Computed values

SevenNet-0 (machine-learned potential) predicts that Ti4NbCo5 (No. 123) ((100) biaxial strain, ε = -0.8%) has a volume of 13.4 A^3/atom.

PBEsol predicts that TiScBr6 (No. 148) has an elastic stiffness constant C13 of 18.32 GPa, an elastic stiffness constant C33 of 61.20 GPa, an elastic stiffness constant C44 of 27.63 GPa, a maximum local spin moment of 0.853 Bohr magnetons, a Poisson's ratio (Voigt–Reuss–Hill average) of 0.178 and a longitudinal acoustic velocity (polycrystalline average) of 3.496 km/s.

PBEsol+DMFT predicts that Hf2SnV2S10 (No. 164) has a largest lasting magnetic moment of any d shell in the paramagnetic regime of 0.941 Bohr magnetons, a largest instantaneous d-shell magnetic moment of 1.906 Bohr magnetons and a quasiparticle mass renormalization of 1.869.

r²SCAN gives GaBAs2 (No. 160) (with the lattice vectors of InBAs2) a theoretical electronic band gap of 0.21 eV.

r²SCAN gives Cr6GaP (Pm-3) a Poisson's ratio (Voigt–Reuss–Hill average) of 0.253, a longitudinal acoustic velocity (polycrystalline average) of 7.786 km/s, a S-wave velocity of the polycrystalline material of 4.478 km/s and a ΘD (elastic) of 659.5 K.

PBEsol+D3(BJ) predicts that C14H10Br2 (No. 14) (external pressure of 1.5 GPa) has a theoretical electronic band gap of 3.35 eV.

TPSS gives FeAlGe (No. 131) an electronic density of states near the Fermi level (within about 0.2 eV) of 0.613 states/eV per atom.

Measurements on CoB (Pnma) find a volume of 7.86 Å³/atom (diffraction). LDA predicts that CoB (No. 62) has a volume of 7.4 A^3/atom.